Calculated properties

| Formula | Space group | Case | Functional | Result | observed |
|---|---|---|---|---|---|
| Ga2BAs2Sb | Cm, #8 | - | PBE+D3 | volume 21.6 Å³ per atom | - |
| ordered Ba0.5Ca0.5CuO2 | Amm2, #38 | - | MACE-MPA-0 (machine-learned potential) | volume 15.2 Å³ per atom | - |
| SrScB4C4 | P4/m, #83 | - | GGA-PBEsol | enthalpy of formation -0.31 eV atom⁻¹ | - |
| YNbO4 | P2/c, #13 | +0.75% biaxial strain in the (010) plane | GGA-PBE | volume 12.6 Å³ per atom | unstrained YNbO4 (C2/c): volume = 12.36 Å³/atom (diffraction) |